Calculated properties

crystal, space group, system, method, result, experimental value
Ca2Cu4ZnGe3, #115, -, r2SCAN, a 4.124 Å; c lattice constant 10.04 Å, -
Pt7Ag5, #10, "Au replacing Ag (next to 5 Ag and 7 Pt), substituted fraction x = 1/10", r2SCAN, a 6.334 Å; lattice parameter b 3.985 Å; c lattice constant 7.984 Å; average nearest-neighbor distance at the 12-coordinate dopant site 2.837 Å; ΔV_atom/V_atom 0.106 %, -
CaAg2In2, #69, "Sc replacing Ca, substituted fraction x = 1/6", PBEsol, a 6.013 Å; lattice parameter b 6.022 Å; c lattice constant 25.22 Å; average nearest-neighbor distance at the 16-coordinate dopant site 3.545 Å; ΔV_atom/V_atom -1.742 %, -
K2NaScF6, I4/m, -, HSE06, a 5.983 Å; c lattice constant 8.596 Å; mass density 2.807 g cm⁻³; mean NN distance 2.191 Å; shortest interatomic distance 2.013 Å, -
bridgmanite (magnesium metasilicate), -, "Pt replacing Mg, substituted fraction x = 1/8", HSE06, a 4.956 Å; lattice parameter b 6.921 Å; c lattice constant 4.817 Å; average nearest-neighbor distance at the 8-coordinate dopant site 2.331 Å; ΔV_atom/V_atom 2.209 %, -
monoclinic barium bismuth oxide, #12, -, HSE06, a 10.61 Å; lattice parameter b 6.138 Å; c lattice constant 6.185 Å; mass density 7.968 g cm⁻³; mean NN distance 2.246 Å; conventional unit cell angle β 125.3 degrees, "a = 4.354 Å (perovskite, pseudo-cubic cell parameter of monoclinic crystal, powder x-ray diffraction, on the paper's own axes); BaBiO3 (orthorhombic): density = 7.88 g/cm³"
vanadyl molybdate, #85, -, PBEsol, a 6.576 Å; c lattice constant 4.435 Å, a = 6.608 Å
CoNi8, #139, "Ag replacing Ni (next to 1 Co and 11 Ni), substituted fraction x = 1/24", PBEsol, a 7.402 Å; c lattice constant 3.489 Å; average nearest-neighbor distance at the 12-coordinate dopant site 2.521 Å; ΔV_atom/V_atom 2.299 %, -
CrPt12Pd3, #123, "Fe replacing Pt (site 2 of 5), 4.17% Fe substitution", r2SCAN, a 3.916 Å; c lattice constant 15.66 Å; average nearest-neighbor distance at the 12-coordinate dopant site 2.745 Å; ΔV_atom/V_atom -0.346 %, -
Ag2CuAl4, #160, "In replacing Al (next to 3 Ag, 6 Al and 3 Cu), substituted fraction x = 1/16", r2SCAN, a 2.912 Å; c lattice constant 45.28 Å; average nearest-neighbor distance at the 12-coordinate dopant site 2.861 Å; ΔV_atom/V_atom 1.959 %, -
ScInO3, #148, "Cl replacing O, 8.33% Cl substitution", r2SCAN, a 5.551 Å; c lattice constant 15.71 Å; average nearest-neighbor distance at the 4-coordinate dopant site 2.735 Å; ΔV_atom/V_atom 7.048 %, -
CuAl4, #139, "Si replacing Al (next to 12 Al), substituted fraction x = 1/20", r2SCAN, a 2.796 Å; c lattice constant 18.79 Å; average nearest-neighbor distance at the 12-coordinate dopant site 2.807 Å; ΔV_atom/V_atom -0.614 %, -